First-principles data

Task: estimate the DFT-PBEsol result for PdPt₄ (C2/m, No. 12) (at 12 GPa).
Answer: average volume per atom 14.3 Å3/atom

Task: estimate the DFT-PBEsol result for ScAg₂O₄ (I4₁/a, No. 88) (+1.5% axial strain in the [001] direction).
Answer: average volume per atom 11.4 Å3/atom

Q: What does DFT-PBEsol give for TiV₂Cr (Immm, No. 71)?
A: The average volume per atom is 13.2 Å3/atom.

Task: estimate the GFN1-xTB (tight binding) result for WSSe (Pm, No. 6) (+0.75% axial strain in the [001] direction) (remark: doubtful: it relaxed to a cell whose proportions differ from the given one's by over 8%).
Answer: average volume per atom 18.0 Å3/atom

Q: What does PET-MAD-S 1.6 (machine-learned potential) give for Nb₄ZrC₄ (I4/m, No. 87)?
A: The average volume per atom is 12.8 Å3/atom.

Q: What does rSCAN give for Hf₃In₂ (R3̄m, No. 166)?
A: The average volume per atom is 21.6 Å3/atom.

Task: estimate the DFT-PBEsol result for MnNbZn₄ (F4̄3m, No. 216).
Answer: average volume per atom 13.8 Å3/atom

Task: estimate the DFT-PBEsol result for Pt₅Ni₂Si₂Ge₂ (P3m1, No. 156).
Answer: average volume per atom 15.0 Å3/atom

Task: estimate the MACE-MPA-0 (machine-learned potential) result for Ti₃ZrC₃ (Cmcm, No. 63).
Answer: average volume per atom 12.2 Å3/atom

Task: estimate the DFT-r2SCAN result for Cd₃HgTe₄ (Fmm2, No. 42).
Answer: average volume per atom 35.3 Å3/atom

Q: What does DFT-r2SCAN give for FeCoAl (I4mm, No. 107) (remark: doubtful)?
A: The average volume per atom is 12.0 Å3/atom.

Task: estimate the DFT-r2SCAN result for Sc2ZrNiCu2Al3 (Amm2) (+2.25% biaxial strain in the (100) plane).
Answer: average volume per atom 16.4 Å3/atom

Task: estimate the SevenNet-0 (machine-learned potential) result for Ti2GaC (R3m) (+2% uniaxial strain along [1-100]).
Answer: average volume per atom 13.9 Å3/atom

Task: estimate the DFT-r2SCAN result for AuPd₂InSn₄ (P3̄m1, No. 164).
Answer: average volume per atom 22.7 Å3/atom

Q: What does DFT-PBEsol give for KNa₂Pb₂Cl₈ (P1̄, No. 2)?
A: The average volume per atom is 30.4 Å3/atom.

Task: estimate the DFT-PBEsol result for Ni₂W₂Si₃Ge (P4mm, No. 99).
Answer: average volume per atom 12.9 Å3/atom

Task: estimate the DFT-r2SCAN result for Ir₄MgZnHf₂ (I4/mmm, No. 139).
Answer: average volume per atom 15.6 Å3/atom

Q: What does DFT-HSE06 give for LuWO₄ (Cmmm, No. 65)?
A: The average volume per atom is 12.5 Å3/atom.

Task: estimate the DFT-HSE06 result for CsCN₅O₂ (Cc, No. 9).
Answer: average volume per atom 17.8 Å3/atom

Task: estimate the MACE-MPA-0 (machine-learned potential) result for Ca2Au2AsSb (P3m1) (+2% biaxial strain in the (0001) plane).
Answer: average volume per atom 24.4 Å3/atom

Q: What does SevenNet-l3i5 (machine-learned potential) give for Nb5Cr (Cmmm) (+1% biaxial strain in the (001) plane)?
A: The average volume per atom is 17.6 Å3/atom.

Task: estimate the BEEF-vdW result for BeHg3Se2Te2 (Cmm2).
Answer: average volume per atom 30.7 Å3/atom

Q: What does CHGNet 0.3.0 (machine-learned potential) give for Mg2ZrTiO6 (R3) (+2.4% biaxial strain in the (11-20) plane)?
A: The average volume per atom is 11.5 Å3/atom.

Task: estimate the DFT-PBEsol result for VMo₂ (I4/mmm, No. 139).
Answer: average volume per atom 14.5 Å3/atom

Q: What does DFT-r2SCAN give for Zr₃Ti₂Si₃ (Cmcm, No. 63)?
A: The average volume per atom is 17.9 Å3/atom.

Q: What does non-SCC DFTB (tight binding) give for coesite (silicon(IV) oxide) (-2.4% axial strain in the [001] direction)?
A: The average volume per atom is 10.9 Å3/atom.
Measurements on unstrained SiO2 (C2/c) find a volume of 11.45 Å³/atom (diffraction).

Task: estimate the PET-OMat-S (machine-learned potential) result for ScB₃N₄ (Amm2, No. 38) (Ima2 ordering).
Answer: average volume per atom 8.2 Å3/atom

Task: estimate the SevenNet-0 (machine-learned potential) result for Si₅Ge₃Sn₂ (Cm, No. 8).
Answer: average volume per atom 23.9 Å3/atom

Task: estimate the HSE06+D3 result for GeCl2Br2 (C2/c).
Answer: average volume per atom 35.8 Å3/atom

Q: What does DFT-PBEsol give for PbGe₃C₂ (P3m1, No. 156)?
A: The average volume per atom is 17.7 Å3/atom.

Q: What does DFT-PBEsol give for Pb₃SSe₂ (C2/m, No. 12) (C2/m ordering)?
A: The average volume per atom is 27.4 Å3/atom.

Q: What does SevenNet-0 (machine-learned potential) give for MnNi₂ (P2₁/m, No. 11) (+3% axial strain in the [100] direction)?
A: The average volume per atom is 11.5 Å3/atom.